## Sc3B4Br (space group P-6m2)
DFT-r2SCAN results
mean atomic volume: 12.5 Å³ per atom

## Sn₆NiLu₂ (space group Cmmm, No. 65)
DFT-r2SCAN results
mean atomic volume: 23.4 Å³ per atom
measured: volume = 23.24 Å³/atom (diffraction)

## NbNi8 (space group I4/mmm)
DFT-PBEsol results
mean atomic volume: 11.0 Å³ per atom

## VNbO₅ (space group P2₁/m, No. 11), non-spin-polarized
r²SCAN+rVV10 results
mean atomic volume: 13.0 Å³ per atom

## ZrOSe (space group P2₁3, No. 198)
r²SCAN+rVV10 results
mean atomic volume: 16.5 Å³ per atom

## CdZn2I5 (space group C2/m)
r²SCAN+rVV10 results
mean atomic volume: 36.0 Å³ per atom

## TiZrScAgTe₆ (space group P1, No. 1)
DFT-r2SCAN results
mean atomic volume: 31.9 Å³ per atom

## Zr₈MnZnCa₆O₂₄ (space group R3, No. 146)
DFT-r2SCAN results
mean atomic volume: 13.2 Å³ per atom